Simulation summary

Q: What does a learned potential, harmonic, on a structure that the potential relaxed and DFT didn't give for the magnesium palladium silicide MgPd2Si in Fm-3m?
A: The MLIP-predicted lowest ω_opt(Γ) (< 0 if imaginary) is 112 cm-1, the highest Γ-point phonon frequency without LO-TO splitting (machine-learning potential) is 306 cm-1, the lowest vibrational wavenumber among modes that double the unit cell (machine-learned force field, negative when imaginary) is 25 cm-1, the MLIP minimum phonon frequency ω_min (negative if imaginary, otherwise 0) is 0 cm-1, the MLIP maximum phonon frequency is 330 cm-1 and the average phonon frequency from a machine-learning interatomic potential is 172 cm-1.

Task: estimate the r2SCAN result for the palladium beryllium silicide PdBeSi in F-43m.
Answer: heat of formation -0.20 eV/atom

Task: estimate the r2SCAN result for Hg6(PF6)Te4F3 in P3m1.
Answer: atomic volume 25.7 Å^3/atom

Q: What does r2SCAN, at 300 K with vibrations give for DyGa2 in P6/mmm?
A: The vibrationally corrected r²SCAN volume at 300 K is 20.84 Å^3/atom.
As measured, DyGa2 (P6/mmm) has a volume of 20.70 Å³/atom (diffraction).

Task: estimate the r2SCAN result for the copper scandium telluride CuScTe2 in P3m1.
Answer: atomic volume 25.9 Å^3/atom

Q: What does r2SCAN+rVV10 give for the barium niobium telluride BaNb2Te4 in Pmm2?
A: The net spin moment is 0.00 μB per atom.

Q: What does r2SCAN+rVV10 give for CrSBr in I4_1md?
A: The electron density-of-states effective mass is 1.44 m₀, the electron effective mass in the lightest direction is 0.75 m₀, the maximum directional electron effective mass is 1.33 m₀, the energy of the next band above the CBM at the same k-point, relative to the CBM is 0.04 eV, the hole density-of-states effective mass is 5.44 m₀ and the hole effective mass in the lightest direction is 1.23 m₀.

Q: What does r2SCAN+rVV10 give for TmAg2AsS4 in C2?
A: The atomic volume is 20.7 Å^3/atom.